Simulation summary

| Crystal | Space group | Case | measured | Functional | Remark | Result |
|---|---|---|---|---|---|---|
| CdMgSe2 | P3m1, #156 | - | - | MS2 | - | hole mass (harmonic mean over directions) 0.410 m_e |
| Ti2NiRh | P4/mmm, #123 | - | - | WC | doubtful: it includes the strain energy of another functional's geometry | formation energy -0.57 eV/atom |
| GeSi3 | P3m1, #156 | -1.5% uniaxial strain along [0001] | - | HSE06@PBE | - | calculated band gap 0.85 eV |
| hexagonal VB2 | - | - | volume = 7.82 Å³/atom (diffraction) | DFT (PBE) | - | volume 7.9 Å³/atom |